1. Rb2AuH (R-3m, No. 166), on the lattice of Cs2AuH: HSE06 computed smallest valence-to-conduction band gap at the same k-point 3.054 eV
2. WC-type MoN (P-6m2), +1.2% shear strain between [11-20] and [0001]: PBEsol min. optical phonon freq. at Γ (imag. as negative) 492.6 1/cm
3. Hf3Al2B4 (R32), -1.6% uniaxial strain along [1-100]: HISS V/N 12.2 Å^3/atom
4. MgYIr2Ge2 (P-3m1, No. 164): r²SCAN V/N 17.5 Å^3/atom
5. MgGa2GeN4 (I-42m), -1.5% uniaxial strain along [001], other dimensions held: HSE06 min. optical phonon freq. at Γ (imag. as negative) 213.3 1/cm
6. SrLa (P4/nmm, No. 129), on the lattice of CaLa: PBEsol electrical resistivity at 300 K 83.8 μΩ-cm
7. SrCuO2 (P4/mmm, No. 123), on the lattice of CaCuO2: r²SCAN (remark: without LO-TO splitting) highest-frequency Γ mode without LO–TO splitting 581 1/cm; vs lab value: unstrained SrCuO2 (Cmcm): highest zone-centre phonon 580 cm⁻¹ (single crystal, polarized far-infrared reflectivity fit)
8. SrAlSi (P4/nmm, No. 129): r²SCAN bulk resistivity × MFP, c direction 27.83 10⁻¹⁶ Ω m²